Calculated properties

AK13 gives Bi₂Sb₄SeTe₈ (space group P3m1, no. 156) a hole mass (harmonic mean over directions) of 0.196 m_e.
PBEsol predicts that Cs₃BiO₄ (cesium bismuth oxide) (space group Imm2, no. 44) (remark: doubtful) has a hole mass (harmonic mean over directions) of 3.788 m_e.
r²SCAN gives SbNO2Cl6 (space group Cmmm) (remark: doubtful) a hole mass (harmonic mean over directions) of 1.679 m_e.
AM05 gives BaAl₂In₂O₇ (barium aluminum indium oxide) (space group P6₃/m, no. 176) (at a pressure of 4.5 GPa) (remark: doubtful) a hole mass (harmonic mean over directions) of 2.547 m_e.
PBEsol predicts that vacancy-ordered double perovskite Rb₂SeBr₆ (remark: doubtful) has a hole mass (harmonic mean over directions) of 0.992 m_e.
PBEsol predicts that Rb₃AuGe₄ (rubidium gold germanide) (space group Pmmn, no. 59) (remark: doubtful) has a hole mass (harmonic mean over directions) of 0.824 m_e.
rVV10 predicts that C₈H₈OS₂ (space group P1̄, no. 2) (+1.5% biaxial strain parallel to (001), zero out-of-plane strain) (remark: doubtful) has a hole mass (harmonic mean over directions) of 5.411 m_e.
r²SCAN gives a sheet of Sb4SSeTe4 (+2% uniaxial strain along a shortest lattice vector, other dimensions held) a hole mass (harmonic mean over directions) of 0.305 m_e, an energy relative to the unstrained cell of 2.384 meV/atom and a uniaxial stress, positive in tension of 1.253 N/m.
WC gives Ba₂SeH₂ (space group I4/mmm, no. 139) (uniaxial [100] strain of -0.8%) (remark: doubtful) a hole mass (harmonic mean over directions) of 2.148 m_e.
HSE06 predicts that ordered Zr₀.₇₅Ti₀.₂₅O₂ (space group I4̄2m, no. 121) (biaxially strained by +1.6% in the (001) plane) (remark: doubtful) has a hole mass (harmonic mean over directions) of 1.656 m_e.
r²SCAN gives PbZnTe₂ (lead zinc telluride) (space group P3m1, no. 156) a hole mass (harmonic mean over directions) of 0.467 m_e.
PBEsol predicts that Mg2Cd3SSe4 (space group Imm2) has a hole mass (harmonic mean over directions) of 0.624 m_e, a shear modulus (Hill average) of 15.44 GPa, a Young's modulus (Hill average) of 42.16 GPa, a Poisson's ratio (Hill average) of 0.365 and a longitudinal speed of sound in a polycrystal of 3.989 km/s.
rev-vdW-DF2 predicts that ZrS₃ (zirconium sulfide) (space group Cmcm, no. 63) (at a pressure of 4.5 GPa) (remark: doubtful) has a hole mass (harmonic mean over directions) of 1.358 m_e. As measured, ZrS3 (P21/m) at ambient pressure has a hole mass of 0.49 m_e (along a, nano-ARPES).
r²SCAN gives Bi2Se3 (space group P31c) (-1% biaxial strain in the (10-10) plane) (remark: doubtful) a hole mass (harmonic mean over directions) of 0.756 m_e. Experimentally, unstrained Bi2Se3 (R-3m) has a hole mass of 0.12 m_e.
optB88-vdW gives Ge₄H₈N₂S₂ (space group C2/c, no. 15) a hole mass (harmonic mean over directions) of 2.628 m_e.
r²SCAN predicts that FrKMnF₅ (francium potassium manganese fluoride) (space group Pmmm, no. 47) (under +3.6% shear between [001] and [100]) (remark: doubtful) has a hole mass (harmonic mean over directions) of 2.646 m_e.
optB88-vdW predicts that Ga₂STe₂ (space group Imm2, no. 44) has a hole mass (harmonic mean over directions) of 0.437 m_e.
optB86b-vdW+U predicts that chalcopyrite CuAlSe₂ (space group I4̄2d, no. 122) (biaxially strained by -1.5% in the (100) plane) has a hole mass (harmonic mean over directions) of 0.389 m_e.
r²SCAN gives Cu₂GeSSe₂ (space group Cmc2₁, no. 36) (remark: doubtful) a hole mass (harmonic mean over directions) of 1.056 m_e.
PBEsol gives AgGa4AlSe8 (space group P-42m) (on the lattice of AgIn4AlSe8) (remark: doubtful: the gap is so narrow that the bands may be inverted) a hole mass (harmonic mean over directions) of 1.133 m_e.
optPBE-vdW predicts that C₂N₂S₃ (space group Pnma, no. 62) (remark: doubtful) has a hole mass (harmonic mean over directions) of 2.796 m_e.
LDA predicts that rocksaline MgWN₂ (biaxially strained by +1% in the (0001) plane) has a hole mass (harmonic mean over directions) of 0.353 m_e.
optPBE-vdW predicts that KRuO₃ (potassium ruthenium oxide) (space group P2₁/c, no. 14) (remark: doubtful: the gap is so narrow that the bands may be inverted) has a hole mass (harmonic mean over directions) of 4.384 m_e.
PBEsol predicts that Ba2SrZr3O9 (space group Pm) (on the lattice of Ba2SrTi3O9) has a hole mass (harmonic mean over directions) of 0.747 m_e.